When H2SeO3 [P1] (at 6 GPa) is calculated with GLLB-SC, the electron effective mass is 1.06 m_e. When CaCdCoAs<sub>2</sub> [I-4m2] is calculated with MACE-MPA-0 (machine-learned potential), the max. Γ phonon freq. (computed cell) is 187.5 cm-1. When TiAs [P6<sub>3</sub>/mmc] ((0001) plane strained biaxially by +2%, remaining dimensions unchanged) is calculated with PBE, the average nearest-neighbor distance is 2.602 Å, the distance from arsenic to the closest atom in its first coordination shell is 2.575 Å and the maximum first-shell As–neighbour separation r<sub>max</sub> is 2.684 Å. We ran PBEsol on Pt<sub>2</sub>Pd<sub>3</sub>Ge<sub>2</sub>Sn<sub>3</sub> [P3m1] (at a pressure of 2 GPa) and found that its mean atomic volume is 19 A^3/atom. When Al<sub>4</sub>PN<sub>3</sub> [Cm] is calculated with optB88-vdW, the electron effective mass is 0.25 m_e. When Ni4B3 [C2/c] (+2% biaxial strain in the (001) plane) is calculated with MACE-MPA-0 (machine-learned potential), the mean atomic volume is 9 A^3/atom. When unstrained Ni4B3 (C2/c) is measured, the volume is 8.52 Å³/atom (diffraction). When ordered GaP<sub>0.125</sub>As<sub>0.875</sub> [Cm] (shear strain of +3.6% between the [001] and [010] directions) is calculated with PBE, the computed electronic band gap is 0.2 eV. We ran PBE on Ta4C5 [I4/m] (+2% biaxial strain in the (001) plane) and found that its mean atomic volume is 13 A^3/atom. When BeHgZn2S4 [P3m1, No. 156] is calculated with HSE06@PBE, the computed electronic band gap is 2.0 eV. When In<sub>4</sub>GaAs<sub>2</sub>Sb<sub>3</sub> [R3m] is calculated with PET-OMAD-S (machine-learned potential), the polycrystalline shear modulus in the Voigt-Reuss-Hill approximation is 21.59 GPa, the E<sub>VRH</sub> is 55.93 GPa, the elastic constant C<sub>11</sub> is 78.24 GPa, the elastic constant C<sub>12</sub> is 30.26 GPa, the elastic constant C<sub>13</sub> is 26.66 GPa and the elastic constant C<sub>33</sub> is 85.91 GPa. When WMo<sub>3</sub>S<sub>3</sub>Se<sub>5</sub> [P3m1] ((0001) in-plane biaxial strain of -1.5%) is calculated with PET-MAD-S 1.6+D3(BJ) (machine-learned potential), the mean atomic volume is 19 A^3/atom. When ordered CdS<sub>0.5</sub>Se<sub>0.5</sub> [P3m1] (P3m1 ordering, 50% unlike pairs) is calculated with MACE-MPA-0 (machine-learned potential), the energy difference ΔE with respect to the P3m1 arrangement having 33% dissimilar-atom pairs is -0.497 meV atom⁻¹.